| Crystal | Space group | Functional | Result | experiment |
|---|---|---|---|---|
| lanthanum tungsten nitride (LaWN3) | Ama2 | r2SCAN+SOC | r2SCAN E_g w/ SOC 1.67 eV | LaWN3 (R3c): band gap = 1.2 eV (powder) |
| Ir2YP | I4_1/amd | r2SCAN | worst-axis resistivity scaling figure of merit ρ_0 × λ 54.3 ×10⁻¹⁶ Ω m² | - |
| Mg2K2Se2S | C2/m | r2SCAN+rVV10 | absolute value of the nuclear quadrupole coupling constant of sulfur 7.85 MHz; highest S NQR frequency 4.05 MHz | - |
| scandium monocarbide (ScC) | Pnma | r2SCAN | compression modulus 162 GPa | - |
| Ir2Co | Cm | r2SCAN | avg. Bader vol. (Co) 10.0 Å^3; avg. Bader vol. (Ir) 15.1 Å^3 | - |
| Rh2YLa | Amm2 | r2SCAN | imaginary part of the dielectric constant due to interband transitions at 3 eV 16; imaginary part of the dielectric constant due to interband transitions at 5 eV 7.6 | - |
| Y3Ag3ZrSe8 | R-3m | r2SCAN+rVV10 | density of states effective mass for electrons 2.0 m₀; effective density of states for electrons at T = 300 K 6.8e+19 per cm³; CB1–CB2 separation 0.00 eV; valence-band hole effective mass 0.59 m₀; m*_DOS,h 3.7 m₀; N_V (300 K) 1.8e+20 per cm³ | - |
| CoC6O2N6H8 | C2/m | r2SCAN+rVV10 shifted to the HSE06 gap | static refractive index n(0) 1.63; high-frequency relative permittivity 2.67; n(589 nm) 1.65; birefringence in the long-wavelength limit 0.366; birefringence value (Δn) at λ = 589 nm 0.386; Abbe coefficient 50 | - |
| Au2Y2Sr | P4/mbm | r2SCAN | worst-axis resistivity scaling figure of merit ρ_0 × λ 23.3 ×10⁻¹⁶ Ω m² | - |
| Bi2Ba4As | C2/m | r2SCAN+rVV10 | average volume per atom 40.6 A^3/atom | - |
| SnIrLa2 | P2_1/m | r2SCAN | density of states at the Fermi level with spin-orbit coupling 0.75 per eV per atom | - |
| B3N3Cl6 | R3 | HSE06 | calculated E_g 4.13 eV | - |